When WSSe (space group P-3m1) (-2.4% biaxial strain in the (0001) plane, other dimensions held) is calculated with GW (G0W0@HSE06), the computed band-gap energy is 1.42 eV. Experiment gives WSSe (P3m1) an optical gap of 1.9 eV (film, 1 layer, 0 K, photoluminescence).